{"compound": "Ba3Zr2HfO9", "space_group": "P-3m1", "method": "HSE06@PBE", "calculated maximum gap around the Fermi energy [eV]": 5.078, "calculated HOMO-LUMO gap [eV]": 5.078}
{"compound": "Y2CdP2Br2", "space_group": "R3m", "system": "Se dopant on a Br site (3-fold site), Se doping level: 25%", "method": "r2SCAN meta-GGA", "calculated maximum gap around the Fermi energy [eV]": 0.618, "calculated HOMO-LUMO gap [eV]": 0.000}
{"compound": "Sn2SiGe3", "space_group": "P3m1", "system": "neutral O interstitial defect, supercell of 24 atoms", "method": "DFT (PBE)", "density of states within about 0.4 eV of the Fermi energy [states/eV per atom]": 0.060}
{"compound": "gamma-tritin tetranitride", "method": "HSE06 hybrid DFT", "calculated maximum gap around the Fermi energy [eV]": 1.658, "calculated HOMO-LUMO gap [eV]": 1.658, "observed": "band gap 1.6 eV (powder, soft X-ray absorption and emission spectroscopy)"}